{"compound": "Nb4Cr2IrRh", "space_group": "P4/mmm", "system": "2 + 2 superlattice", "method": "r²SCAN-L", "remark": "doubtful: it includes the strain energy of another functional's geometry", "formation energy [eV per atom]": -0.20}
{"compound": "anatase-type ZrO2", "space_group": "I41/amd", "method": "GGA-PBEsol", "volume [Å³ per atom]": 14.2, "experiment": "ZrO2 (P21/c): volume = 11.70 Å³/atom (diffraction)"}
{"compound": "bismuth tantalate (BiTaO4)", "space_group": "P2/c", "method": "MS2", "computed band gap [eV]": 2.77, "experiment": "BiTaO4 (phase not stated): band gap = 2.7 eV"}
{"compound": "Y2AuMg", "space_group": "Fm-3m", "method": "LAK", "density of states within about 0.4 eV of the Fermi level [states/eV per atom]": 0.681}
{"compound": "AgAuIn2", "space_group": "P21/c", "system": "2/2 superlattice", "method": "HSE12s+SOC", "computed band gap [eV]": 0.00}
{"compound": "Y3PTe2", "space_group": "P-3m1", "method": "r²SCAN", "density of states within about 0.4 eV of the Fermi level [states/eV per atom]": 0.457}
{"compound": "Cu3FeS4", "space_group": "P-43m", "method": "r²SCAN", "net magnetic moment [μB per atom]": 0.38}
{"compound": "Au2InSn", "space_group": "P-6m2", "system": "1/1 superlattice", "method": "r²SCAN", "volume [Å³ per atom]": 22.5}
{"compound": "galena (lead sulfide)", "space_group": "Fm-3m", "method": "r²SCAN", "shear modulus (Hill average) [GPa]": 32.30, "Young's modulus (Hill average) [GPa]": 81.72, "elastic constant C11 [GPa]": 138.7, "elastic constant C12 [GPa]": 17.65, "elastic constant C44 [GPa]": 20.62, "Poisson's ratio (Hill average)": 0.265, "experiment": "shear modulus = 31.9 GPa (295 K, Voigt-Reuss-Hill average of measured elastic constants), Young's modulus = 68.95 GPa (polycrystal, PECS sintered, resonant ultrasound spectroscopy), C11 = 127 GPa (rock salt, 300 K), C12 = 28.9 GPa (galena, 298 K), C44 = 25 GPa (single crystal), Poisson's ratio = 0.276 (isotropic average of measured elastic constants)"}
{"compound": "rocksalt vanadium nitride", "space_group": "Fm-3m", "method": "GGA-PBEsol", "formation energy [eV per atom]": -1.20, "experiment": "formation enthalpy = -1.14 eV/atom"}
{"compound": "ZrPdPtSi2", "space_group": "I-4m2", "method": "LDA", "density of states within about 0.4 eV of the Fermi level [states/eV per atom]": 0.533}
{"compound": "Sc2HfIn", "space_group": "P4/mmm", "method": "GGA-PBEsol", "formation energy [eV per atom]": -0.26}
{"compound": "Cu2TlInSe4", "space_group": "I-4", "system": "1/1 superlattice", "method": "LDA", "density of states within about 0.4 eV of the Fermi level [states/eV per atom]": 0.171}
{"compound": "LaAuCuGa2", "space_group": "P4/nmm", "method": "GGA-PBEsol", "density of states within about 0.4 eV of the Fermi level [states/eV per atom]": 0.550}
{"compound": "Nb2Co3Ru", "space_group": "R-3m", "method": "PET-OMat-S (machine-learned potential)", "elastic constant C44 [GPa]": 96.21, "highest zone-centre vibration of the computed cell [cm⁻¹]": 340.2, "Poisson's ratio (Hill average)": 0.309, "longitudinal speed of sound in a polycrystal [km/s]": 6.088, "transverse speed of sound in a polycrystal [km/s]": 3.203, "elastic Debye temperature [K]": 448.5}
{"compound": "Sr2MgZnP2F2", "space_group": "P21/m", "system": "2 + 2 superlattice", "method": "GGA-PBEsol", "median energy of the optical transitions [eV]": 4.491}